CrV$_{5}$O$_{10}$ in P$\bar{1}$ by r²SCAN+U => largest atomic magnetic moment 2.47 μ_B, net magnetization 0.78 T, magnetic energy difference ΔE = E$_{other}$ − E$_{FM}$ (lowest-energy other order) 8.3 meV per magnetic atom
spinel cobalt gallate by r²SCAN+U => largest atomic magnetic moment 2.52 μ_B, net magnetization 0.00 T, magnetic energy difference ΔE = E$_{other}$ − E$_{FM}$ (lowest-energy other order) -9 meV per magnetic atom
BaMnON in P31 by r²SCAN+rVV10 => largest atomic magnetic moment 3.08 μ_B, net magnetization 0.00 T, magnetic energy difference ΔE = E$_{other}$ − E$_{FM}$ (lowest-energy other order) -24 meV per magnetic atom
MnOF in P2$_{1}$/c by r²SCAN+rVV10 => largest atomic magnetic moment 3.17 μ_B, net magnetization 0.00 T, magnetic energy difference ΔE = E$_{other}$ − E$_{FM}$ (lowest-energy other order) -50 meV per magnetic atom
MnCrSe$_{2}$Br in Pnma by DFT-r2SCAN => largest atomic magnetic moment 4.22 μ_B, net magnetization 0.83 T, absolute value of the spin polarization at E$_{F}$ 100 %, magnetic energy difference ΔE = E$_{other}$ − E$_{FM}$ (lowest-energy other order) 33.9 meV per magnetic atom
NaFeS2 in P21/c by DFT-r2SCAN => largest atomic magnetic moment 3.33 μ_B, net magnetization 0.00 T, magnetic energy difference ΔE = E$_{other}$ − E$_{FM}$ (lowest-energy other order) -533 meV per magnetic atom
PbMn$_{7}$O$_{12}$ in Im$\bar{3}$ by DFT-r2SCAN => largest atomic magnetic moment 3.36 μ_B, net magnetization 1.54 T, absolute value of the spin polarization at E$_{F}$ 100 %, magnetic energy difference ΔE = E$_{other}$ − E$_{FM}$ (lowest-energy other order) 44.3 meV per magnetic atom; vs experimental value: PbMn7O12 (R-3): ordered moment 3.64 μB (for Mn, the largest of three sites' main Fourier components, at 1.5 K, by neutron diffraction, on a powder)
trimanganese silicide in Pm$\bar{3}$n by DFT-PBE => largest atomic magnetic moment 1.23 μ_B, net magnetization 0.00 T, absolute value of the spin polarization at E$_{F}$ 0.0 %, magnetic energy difference ΔE = E$_{other}$ − E$_{FM}$ (lowest-energy other order) -17 meV per magnetic atom; vs experimental value: Mn3Si (Fm-3m): ordered moment 1.72 μB (single crystal, for Mn, single-crystal neutron diffraction)
Li2MoNF5 in P1 by DFT-r2SCAN => largest atomic magnetic moment 0.75 μ_B, net magnetization 0.00 T, magnetic energy difference ΔE = E$_{other}$ − E$_{FM}$ (lowest-energy other order) -62 meV per magnetic atom
MgFe$_{2}$Ge$_{2}$ in I4/mmm by DFT-r2SCAN => largest atomic magnetic moment 2.44 μ_B, net magnetization 0.68 T, absolute value of the spin polarization at E$_{F}$ 5 %, magnetic energy difference ΔE = E$_{other}$ − E$_{FM}$ (lowest-energy other order) 23.2 meV per magnetic atom
MnSn2F6 in P21/c by r²SCAN+U => largest atomic magnetic moment 4.27 μ_B, net magnetization 0.00 T, magnetic energy difference ΔE = E$_{other}$ − E$_{FM}$ (lowest-energy other order) -1 meV per magnetic atom
BaMg$_{2}$FeTe$_{4}$I in I4/mcm by DFT-PBE => largest atomic magnetic moment 3.18 μ_B, net magnetization 0.00 T, magnetic energy difference ΔE = E$_{other}$ − E$_{FM}$ (lowest-energy other order) -182 meV per magnetic atom
RbPdF$_{4}$ in C2/c by DFT-r2SCAN => largest atomic magnetic moment 0.52 μ_B, net magnetization 0.00 T, magnetic energy difference ΔE = E$_{other}$ − E$_{FM}$ (lowest-energy other order) -90.9 meV per magnetic atom
FeO(OH) in P21/c by r²SCAN+U => largest atomic magnetic moment 3.99 μ_B, net magnetization 0.00 T, magnetic energy difference ΔE = E$_{other}$ − E$_{FM}$ (lowest-energy other order) -168 meV per magnetic atom; vs experimental value: FeO(OH) (α (goethite), Pnma): ordered moment 4 μB (for Fe); FeO(OH) (goethite, Pnma): saturation magnetisation 0.0025 T (weak moment from uncompensated spins at vacancies)
Fe$_{3}$Rh in Pm$\bar{3}$n by DFT-PBE => largest atomic magnetic moment 2.73 μ_B, net magnetization 2.02 T, absolute value of the spin polarization at E$_{F}$ 11 %, magnetic energy difference ΔE = E$_{other}$ − E$_{FM}$ (lowest-energy other order) 80 meV per magnetic atom; vs experimental value: Fe0.75Rh0.25 (alloy): saturation moment per atom 2.39 μB (0 K)
MoKrCl$_{3}$ in P6$_{3}$/mmc by DFT-HSE06 => largest atomic magnetic moment 1.91 μ_B, net magnetization 0.00 T, magnetic energy difference ΔE = E$_{other}$ − E$_{FM}$ (lowest-energy other order) -233 meV per magnetic atom